Calculated properties

trigonal Rh₂SbTe₆ (P-31m, no. 162); r2SCAN; atomic volume: 27.3 A^3/atom
HfAlC (Pmma); PBEsol; atomic volume: 13.5 A^3/atom
hexagonal CsMn₂SbBr₂ (P6₃/mmc, no. 194); r2SCAN; atomic volume: 34.4 A^3/atom
TiMnP (P-62m); r2SCAN; atomic volume: 12.8 A^3/atom
monoclinic LaYNiS₅ (C2/m, no. 12); r2SCAN+rVV10; atomic volume: 20.7 A^3/atom
hexagonal AgGaS₂ (P6₃/mmc, no. 194); r2SCAN; atomic volume: 17.9 A^3/atom; vs experimental value: AgGaS2 (I-42d): volume 21.30 Å³/atom (diffraction)
rhombohedral Nb₃N₂ (R-3c, no. 167); r2SCAN; atomic volume: 12.4 A^3/atom
tetragonal YPt₂P₂ (I4/mmm, no. 139), non-spin-polarized; r2SCAN+rVV10; atomic volume: 16.7 A^3/atom
rhombohedral Ti₁₅CrCu₈O₄ (R-3m, no. 166); r2SCAN; atomic volume: 13.1 A^3/atom
monoclinic Mg₂Ga₂O₅ (C2/m, no. 12); r2SCAN; atomic volume: 9.9 A^3/atom
trigonal Y₂NbS₅ (P-3, no. 147); r2SCAN+rVV10; atomic volume: 23.3 A^3/atom
hexagonal Mn₆InSb (P-6m2, no. 187); r2SCAN; atomic volume: 16.9 A^3/atom
KSr2Ni2O6 (P1); r2SCAN+U; atomic volume: 12.9 A^3/atom
YIn4N5 (R3m); r2SCAN; atomic volume: 15.6 A^3/atom
Sc4InN5 (P3m1); r2SCAN; atomic volume: 12.1 A^3/atom
triclinic Co₂Hf₂NbN₅ (P1, no. 1); r2SCAN; atomic volume: 10.9 A^3/atom
tetragonal TiCu₄As₂P₂ (I4/mmm, no. 139); r2SCAN+rVV10; atomic volume: 14.9 A^3/atom
orthorhombic Co₃Bi (Cmcm, no. 63); r2SCAN+rVV10; atomic volume: 15.7 A^3/atom
orthorhombic ZrMnP₂S (Cmmm, no. 65); r2SCAN+rVV10; atomic volume: 16.2 A^3/atom
ZrTiGe2N5 (P21/m); r2SCAN; atomic volume: 11.9 A^3/atom
rhombohedral BePtSe₃ (R3m, no. 160); r2SCAN+rVV10; atomic volume: 19.5 A^3/atom
orthorhombic AcSbS₃ (Pna2₁, no. 33); r2SCAN+rVV10; atomic volume: 26.5 A^3/atom
monoclinic Al₂RhSe₅ (P2₁/c, no. 14); r2SCAN+rVV10; atomic volume: 21.6 A^3/atom
triclinic Zn₂Nb₂Te₅ (P1, no. 1); r2SCAN+rVV10; atomic volume: 27.6 A^3/atom
orthorhombic CoPb (Immm, no. 71); r2SCAN; atomic volume: 20.9 A^3/atom
monoclinic Mn₄N₃ (P2₁, no. 4); r2SCAN; atomic volume: 10.4 A^3/atom
Mn3Ga (I4/mmm); r2SCAN; atomic volume: 14.4 A^3/atom
monoclinic Na₃Pd₂AuSe₄ (Cm, no. 8); r2SCAN; atomic volume: 25.1 A^3/atom
cubic Fe₂OsAl (F-43m, no. 216); r2SCAN; atomic volume: 12.9 A^3/atom
rhombohedral Y₂Ti₂Si₃ (R-3m, no. 166); r2SCAN; atomic volume: 21.7 A^3/atom
orthorhombic ZrTiO₃ (P2₁2₁2₁, no. 19); r2SCAN+U; atomic volume: 12.1 A^3/atom
Mg2HfAs (Pm); r2SCAN+rVV10; atomic volume: 21.2 A^3/atom